First-principles data

When GeSi<sub>8</sub>C [R3m] is calculated with MACE-MPA-0 (machine-learned potential), the atomic volume is 19 Å3/atom.
We ran TASK on Ca<sub>2</sub>PI [P-3m1] and found that its directional harmonic mean hole mass ⟨1/m<sub>h</sub>*⟩⁻¹ is 0.929 m_e.
We ran r2SCAN meta-GGA on Ta<sub>5</sub>Si [P2/m] (remark: doubtful) and found that its atomic volume is 17 Å3/atom.
We ran DFT (PBEsol) on zinc silicon nitride [R3m] and found that its computed bandgap energy is 0.7 eV.
When SrPdSb [P-6m2] (+3% uniaxial strain along [1-100], other dimensions held) is calculated with DFT (PBEsol), the lowest ω<sub>opt</sub>(Γ) (< 0 if imaginary) is 90.28 cm^-1.
We ran SevenNet-l3i5 (machine-learned potential) on MgCu2SnSe3Te [Cm] and found that its lowest ω<sub>opt</sub>(Γ) (< 0 if imaginary) is 48.80 cm^-1.
We ran r2SCANh on Cd<sub>2</sub>Zn<sub>3</sub>Se<sub>5</sub> [R3m] and found that its computed bandgap energy is 1.8 eV.
When KLa<sub>2</sub>NbO<sub>6</sub> [C2/m] ((001)-plane biaxial strain: -1%) is calculated with PET-MAD-S 1.6 (machine-learned potential), the atomic volume is 16 Å3/atom.
When Ti<sub>5</sub>WC<sub>3</sub> [P3m1] is calculated with r2SCAN+SOC, the formation energy from the elements is -0.7 eV/atom.
When Zn5Se3Te2 [R3m] is calculated with DFT-LDA, the m<sub>e</sub>* is 0.06 m_e.
We ran r2SCAN+rVV10 on MgNbVO2F8 [Cm] and found that its computed bandgap energy is 3.1 eV.
We ran DFT (PBEsol) on TiSiS<sub>4</sub> [I4<sub>1</sub>/amd] (remark: doubtful) and found that its average electronic part of the relative permittivity is 13.77 and its mean long-wavelength refractive index is 3.710.
When lithium metatitanate [Cmmm] is calculated with optB86b-vdW (remark: without LO-TO splitting), the maximum zone-center phonon frequency (no LO-TO splitting) is 649 cm^-1.
When Ag<sub>2</sub>CuGeS<sub>4</sub> [I-4] is calculated with vdW-DF2, the atomic volume is 24 Å3/atom.
When Ag<sub>2</sub>ZnSiS<sub>4</sub> [I-4] is calculated with PET-MAD-S 1.6 (machine-learned potential), the atomic volume is 21 Å3/atom.
When Mn<sub>2</sub>C [I4/mcm] (in the Mn<sub>2</sub>B lattice) is calculated with PET-OMat-S (machine-learned potential) (remark: without LO-TO splitting), the maximum zone-center phonon frequency (no LO-TO splitting) is 414 cm^-1.
We ran PET-OMat-S (machine-learned potential) on rock-salt strontia [Fm-3m] (+0.75% [001] uniaxial strain) and found that its atomic volume is 18 Å3/atom. As measured, unstrained SrO (Fm-3m) has a volume of 17.18 Å³/atom (diffraction).
We ran PBEsol+U on Be<sub>2</sub>ZnHgS<sub>4</sub> [P-42m] and found that its atomic volume is 18 Å3/atom.
When InMoO<sub>4</sub>F [C2/m] (at 6 GPa) is calculated with HSE06 hybrid DFT, the computed bandgap energy is 5.2 eV.
We ran DFT (PBEsol) on GaAlNAs [P3m1] (at 3 GPa) and found that its atomic volume is 16 Å3/atom.
When BaYPt<sub>2</sub> [P4/mmm] is calculated with r2SCAN meta-GGA, the phonon-induced electrical resistivity parallel to the basal plane at 300 K is 12.19 μΩ·cm, the phonon-limited resistivity along the c axis at 300 K is 22.11 μΩ·cm, the total EPC strength λ is 0.280 and the electronic mean free path ℓ at 300 K is 12.36 nm.
When Al<sub>7</sub>P<sub>2</sub>As<sub>3</sub>Sb<sub>2</sub> [R3m] is calculated with DFT (PBEsol), the bulk modulus K is 69 GPa.
When Ta6NiPt [Pm-3] is calculated with HSE06 hybrid DFT, the polycrystalline transverse sound velocity is 2.573 km s⁻¹ and the elastic Debye temperature θ<sub>D</sub> is 334.2 K.
When Y<sub>2</sub>Ga<sub>2</sub>AlSb<sub>5</sub> [R3m] is calculated with PET-MAD-S 1.6 (machine-learned potential), the lowest ω<sub>opt</sub>(Γ) (< 0 if imaginary) is -40.21 cm^-1.